[HSE06+BSE] SrTiF6 (space group R-3m): Eb (lowest direct exciton) = 2.929 eV, energy of the lowest optically active exciton = 4.447 eV, n_BSE(589 nm) = 1.704
[r2SCAN meta-GGA] RhCuTe4 (space group P2/m), -1.6% uniaxial strain along [100]: density of electronic states g(E) within roughly 0.2 eV on either side of the Fermi level = 0.314 states/eV per atom, energy relative to the unstrained structure = 1.046 meV/atom, σ (uniaxial, tension positive) = -0.769 GPa
[DFT (PBEsol)] rhombohedral RbK2LaBr6 (space group R3, rhombohedral), ε_biax = -1% in the (0001) plane: lowest zone-center optical phonon frequency (negative if imaginary) = 32.68 cm^-1, average electronic part of the relative permittivity = 2.735, isotropically averaged refractive index n(λ → ∞) = 1.654, birefringence (ne − no) = 0.001
[r2SCAN meta-GGA] orthorhombic GeSi5 (space group Imm2, orthorhombic), ε_[010] = -1.5%, uniaxial: volume = 20 Å³/atom
[HSE12s] monoclinic Cd3SbClI2 (space group Pm, monoclinic) (remark: without LO-TO splitting): highest-frequency Γ mode without LO–TO splitting = 196 cm^-1
[r2SCAN meta-GGA] tetragonal In2SnS (space group I-42d, tetragonal), ε_[110] = +0.75%, uniaxial: energy relative to the unstrained structure = 0.291 meV/atom, σ (uniaxial, tension positive) = 0.398 GPa
[r2SCAN meta-GGA] monoclinic Ti6C5 (space group C2/m, monoclinic): resistivity ρ at 300 K = 16 μΩ cm
[r2SCAN meta-GGA] tetragonal Ca4AsSe2Cl (space group I4/mmm, tetragonal): volume = 26 Å³/atom
[r²SCAN+D3(BJ)] Zr3S2Se4 (space group R3), +2% uniaxial strain along [0001], other dimensions held: calculated band gap = 0.9 eV
[rigid-ion Morse (force field)] cubic ordered Ba0.25Sr0.75O (space group Pm-3m, cubic), ε_biax = -2% in the (001) plane: lowest zone-center optical phonon frequency (negative if imaginary) = 71.98 cm^-1
[HSEsol] orthorhombic TaB (space group Cmcm, orthorhombic), ε_biax = +0.8% in the (001) plane: volume = 11 Å³/atom [expt.: unstrained TaB (Cmcm): volume = 11.21 Å³/atom (diffraction)]
[HSE06 hybrid DFT] CsNa2TlCl4 (space group P2/m) (remark: without LO-TO splitting): highest-frequency Γ mode without LO–TO splitting = 168 cm^-1
[PET-OMat-S (machine-learned potential)] monoclinic ordered Sc0.5In0.25Al0.25N (space group C2/m, monoclinic): volume = 11 Å³/atom
[r2SCAN meta-GGA] orthorhombic ordered Ta0.5Nb0.5P (space group Pmm2, orthorhombic), ε_biax = +0.75% in the (010) plane: a = 3.356 Å, cell length b = 3.311 Å, cell length c = 11.51 Å, density = 8.716 g cm⁻³, mean distance to the closest neighbouring atom = 2.540 Å, minimum first-shell distance around Ta = 2.532 Å
[r²SCAN+rVV10] tetragonal Cs4Na4PoTe3 (space group I4mm, tetragonal): formation energy from the elements = -1.2 eV per atom
[DFT (PBEsol)] LiBr2 (space group P-1): density = 3.337 g cm⁻³, mean distance to the closest neighbouring atom = 2.492 Å, a = 4.325 Å, cell length b = 4.479 Å, cell length c = 9.896 Å, average Br-site bond length (first coordination sphere) = 2.638 Å
[SevenNet-l3i5 (machine-learned potential)] tetragonal NbZrN (space group P4/nmm, tetragonal) (remark: without LO-TO splitting): highest-frequency Γ mode without LO–TO splitting = 534 cm^-1
[r2SCAN meta-GGA] monoclinic Ni3Cu2Pt (space group C2/m, monoclinic): formation energy from the elements = 0.0 eV per atom
[r2SCAN meta-GGA] cubic WO3, shear strain of +6.75% between the [001] and [110] directions (remark: without LO-TO splitting): highest-frequency Γ mode without LO–TO splitting = 621 cm^-1
[PBEsol+SOC] tetragonal Pd4Ni (space group I4/mmm, tetragonal): density of electronic states g(E) within roughly 0.2 eV on either side of the Fermi level = 1.632 states/eV per atom, largest single-site spin moment (m_max) = 0.875 Bohr magnetons, magnitude of the largest atomic orbital magnetic moment = 0.095 Bohr magnetons
[HSE06 hybrid DFT] cubic MnRhPtAl (space group F-43m, cubic) (remark: without LO-TO splitting): highest-frequency Γ mode without LO–TO splitting = 277 cm^-1
[r2SCAN meta-GGA] cubic ordered ZnTe0.25Se0.75 (space group P-43m, cubic): average electron effective mass = 0.13 m0
[r2SCAN meta-GGA] wurtzite BP (space group P63mc), -0.8% uniaxial strain along [0001]: lowest zone-center optical phonon frequency (negative if imaginary) = 222.7 cm^-1, average lattice thermal conductivity at 300 K = 435.4 W/m-K, phonon thermal conductivity κph in the plane normal to c at 300 K = 457.5 W/m-K, κph ∥ c at 300 K = 391.2 W/m-K, direction-averaged lattice contribution to the thermal conductivity at 300 K with every element isotopically pure = 473.1 W/m-K [expt.: unstrained BP (F-43m): thermal conductivity = 350 W/(m K) (300 K), thermal conductivity = 540 W/(m K)]
[rVV10] HgCl2 (space group P3m1): lowest zone-center optical phonon frequency (negative if imaginary) = 17.26 cm^-1